Calculated properties

Ba2SrTi3O9 in Pm, #6, (001) in-plane biaxial strain of +2.4%, no out-of-plane cell relaxation; r2SCAN meta-GGA; mean electron effective mass: 0.86 m_e
ordered Mg0.25Zn0.75Te in Pm, #6; PBE0@PBE; calculated band gap: 2.9 eV; vs lab value: Mg0.25Zn0.75Te (alloy, F-43m): band gap 2.4 eV (UV-vis-NIR transmittance)
Hf2Au in I4/mmm, #139, +1.5% equibiaxial strain in (001); optB88-vdW; volume: 21 Å³/atom; vs lab value: unstrained Hf2Au (I4/mmm): volume 20.19 Å³/atom (diffraction)
Cu2InGaO4 in C2/m, #12, +1% strain applied along the [001] axis; r2SCANh+D4; calculated smallest direct gap: 1.848 eV
SrAl2HfO6 in R32, #155; DFT (PBE); density: 6.553 g/cm³; mean distance to the nearest neighbour: 1.977 Å; lattice constant a: 5.317 Å; lattice constant c: 12.92 Å; mean distance from the Sr site to its 12 nearest neighbours: 2.684 Å
ordered Hf0.5Ti0.5O2 in C2/m, #12, +3% strain applied along the [010] axis; SevenNet-0 (machine-learned potential); energy relative to the unstrained cell: 7.758 meV/atom; uniaxial stress, positive in tension: 6.392 GPa
GaAl2B2As5 in Imm2, #44, -3% strain applied along the [100] axis; r2SCAN meta-GGA (remark: without LO-TO splitting); highest zone-center phonon frequency: 628 cm-1
24R-carborundum in R3m, #160, -3% equibiaxial strain in (0001); DFT (PBEsol); lattice constant a: 2.989 Å; lattice constant c: 60.85 Å; density: 3.395 g/cm³; mean distance to the nearest neighbour: 1.846 Å; shortest distance from C to its first shell of neighbours: 1.845 Å; longest distance from C to its first shell of neighbours: 1.884 Å; vs lab value: unstrained SiC (27R, R3m): a = 3.08, c = 68 Å; unstrained SiC (hexagonal, P63mc): density 3.17 g/cm³ (single crystal, specific gravity)
VSiC2 in P63mc, #186; LAK (remark: doubtful: it includes the strain energy of another functional's geometry); formation energy: 0.0 eV/atom
CuNi2O4 in Fd-3m, #227, (001) in-plane biaxial strain of +1.6%, no out-of-plane cell relaxation; DFT (PBEsol); net magnetic moment: 0.1 μB/atom
MnCoPtPd in Pmmm, #47, using the MnCoPtNi cell parameters; revPBE; net magnetic moment: 1.1 μB/atom
Sn3CdO4 in P4mm, #99; r2SCAN+rVV10; formation energy: -1.3 eV/atom
TiMo3Se4Te4 in P3m1, #156, +1% equibiaxial strain in (0001); PBE+rVV10L; density of states within about 0.4 eV of the Fermi level: 0.336 states/eV per atom
NiGe2 (nickel digermanide) in Cmce, #64; DFT (PBEsol); formation energy: -0.2 eV/atom
PdNi3Si8 in Cmmm, #65; DFT (PBEsol); volume: 14 Å³/atom
ordered Zr0.125Ti0.875Si in Pmmm, #47; DFT (PBEsol); density of states within about 0.4 eV of the Fermi level: 0.568 states/eV per atom
CaGa2 in P6/mmm, started as P-3m1; PET-MAD-S 1.6 (machine-learned potential) (remark: doubtful: it relaxed to a cell whose proportions differ from the given one's by over 8%); energy relative to the R-3m structure: -174.6 meV/atom
ordered Ge0.75Si0.25 in C2/m, #12, -3% equibiaxial strain in (001); r2SCAN+rVV10; energy relative to the unstrained cell: 22.79 meV/atom; mean in-plane stress, positive in tension: -5.741 GPa
Ba2ZrTiO6 in P4/mmm, #123; PBE+U; calculated smallest direct gap: 2.751 eV
ZrTi2N3 in P-3m1, #164, external pressure of 2.5 GPa; DFT-LDA; volume: 10 Å³/atom
CuInSe2 (copper indium selenide) in P-4m2, #115; vdW-DF2; lowest optical phonon at the zone centre (negative if imaginary): 48.30 cm⁻¹
NaLiTa2O6 in R32, +4.5% uniaxial strain along [1-100]; DFT (PBE) (remark: doubtful); hole mass (harmonic mean over directions): 3.174 m_e
SrCaHf2O6 in P4/mmm, #123, external pressure of 6 GPa; DFT-LDA; calculated smallest direct gap: 3.676 eV
ZrSn3S8 in R-3m, #166, (0001) in-plane biaxial strain of +1.5%, no out-of-plane cell relaxation; DFT (PBEsol); hole mass (harmonic mean over directions): 1.027 m_e